Computed values

According to HSE06, RbAuI3 (space group C2/m) has a calculated energy gap of 0.86 eV. As measured, it has a band gap of 1.11 eV (distorted double perovskite, monoclinic, powder absorption spectroscopy).

At the r²SCAN+rVV10 level, Gd3RuO7 (space group Cmcm) (remark: the magnetic order is undecided) shows a magnetization M of 0.36 Bohr magnetons per atom.

At the r²SCAN level, the (11-20) surface of Mn2Pd4InSb (space group R-3m) shows a WF of 4.42 eV.

At the r²SCAN+rVV10 level, Bi2CsTl3 (space group C2/m) shows a formation enthalpy of -0.20 eV atom⁻¹.

According to PBEsol, ScRuSi (space group P-62m) (face: (1 0 1)) has a minimum surface energy among terminations of the (101) plane of 2.00 J/m^2 and an electron work function ϕ of the (101) facet in its energetically favoured termination of 2.83 eV.

According to r²SCAN, molybdenum diphosphide (111) (space group Cmc21) has a surface energy γ of 1.65 J/m^2.

At the r²SCAN level, NiCo8Rh15S32 (space group R-3m) shows a density of 5.46 g cm⁻³, a formation energy with respect to competing phases of 7 meV atom⁻¹ and a cohesive energy (E_coh) of 4.50 eV atom⁻¹.

According to r²SCAN, HfRh2Au (space group Fm-3m) has a magnetization M of 0.00 Bohr magnetons per atom.

According to an optimally tuned hybrid (PBE-based), NO3PSr2 (space group Pnma) has a short-range HFX fraction αSR (tuned) of 28.3 % and a WF spread Ω for the orbital used to tune the hybrid of 2.14 Å².

According to r²SCAN, SrMg2Au (space group Cmcm) has a bulk modulus K of 38 GPa.

At the r²SCANh level, SrCd15Be8O24 (space group P1) shows a magnetization M of 0.00 Bohr magnetons per atom.

According to HSE06, CaAl2Sb2O7 (space group R-3c) has a V/N of 15.1 Å³ per atom.

At the HSE06 level, Cd2HgS3 (space group Cc) shows a calculated smallest valence-to-conduction band separation at the same k-point of 1.52 eV and a calculated Eg^SOC of 1.51 eV.

According to r²SCAN+rVV10, Li3Ag3Sn (space group R3m) has a rigidity modulus of 17 GPa and a Young modulus of 45 GPa.

At the r²SCAN+rVV10, against HSE06's band edges level, In on Si's site in Ag2HgSiTe2Se2 (space group C2) shows an acceptor charge transition level referenced to the VBM of 0.03 eV and an ionization energy of the deepest defect level, measured from the nearer band edge of 0.03 eV.

At the r²SCAN level, Ga7Pt3 (space group Im-3m) shows a V/N of 17.0 Å³ per atom.

At the r²SCAN+rVV10 level, Al2MnRh (space group I4/mmm) shows a calculated energy gap of 0.00 eV.

According to G0W0 with spin-orbit coupling, InRb3Sb2 (space group Ibam) has a calculated energy gap of 1.42 eV.

At the r²SCAN+rVV10 level, carlfriesite (CaO8Te3) shows a density of 5.80 g cm⁻³, a formation energy with respect to competing phases of -38 meV atom⁻¹ and a cohesive energy (E_coh) of 4.31 eV atom⁻¹. Experiment gives it a density of 5.699 g/cm³ (carlfriesite, calculated from cell, X-ray).

According to r²SCAN, the (111) surface of VRh2Be (space group Fm-3m) has a WF of 4.93 eV.

At the r²SCAN level, the He_i defect in CaNbO3 (space group Pnma) shows a He binding energy (one added atom) of -1.48 eV, a lattice volume expansion due to a single helium interstitial of 4.7 Å³ and a Δμ_tot of the cell upon incorporation of a single He atom of 0.14 μ_B.

At the r²SCAN+U level, GaHoO3 (space group Pnma) shows a bulk modulus K of 206 GPa.

At the r²SCAN+rVV10 level, CuAu-ordered copper gallium diselenide shows a bulk modulus K of 74 GPa. In the lab, CuGaSe2 (chalcopyrite, I-42d) shows a bulk modulus of 71 GPa.

At the r²SCAN+rVV10 level, BaGe3 (space group P63/mmc) shows a density of 5.78 g cm⁻³, a formation energy with respect to competing phases of 65 meV atom⁻¹, a cohesive energy (E_coh) of 4.02 eV atom⁻¹ and a N(EF) of 0.33 per eV per atom.

At the r²SCAN level, CoGeMn2 (space group Imm2) shows a rigidity modulus of 43 GPa and a Young modulus of 115 GPa.

According to r²SCAN+rVV10, CaHfSb2 (space group R-3m) has a mean energy for a set of vacant lattice sites of 2.49 eV.

According to HSE06 with spin-orbit coupling where it matters, over all directions, BaCd2O3 (space group Pmmn) has a me* of 0.30 m0.

According to r²SCAN, GaNi2Ti2 (212) (space group P42/mnm) (non-spin-polarized) has a surface energy γ of 2.04 J/m^2.

According to r²SCAN, Se3SiY4 (space group I4/mmm) has a density of 5.30 g cm⁻³, a formation energy with respect to competing phases of -2 meV atom⁻¹, a cohesive energy (E_coh) of 5.43 eV atom⁻¹ and a N(EF) of 0.34 per eV per atom.

At the r²SCAN level, BiInO4 (space group P2/c) shows a magnetization M of 0.00 Bohr magnetons per atom.

According to r²SCAN, Ca11Fe2N10 (space group Cm) has a rigidity modulus of 30 GPa and a Young modulus of 78 GPa.

According to r²SCAN, the (110) surface of Fe2CoSn (space group F-43m) has a surface energy γ of 1.49 J/m^2.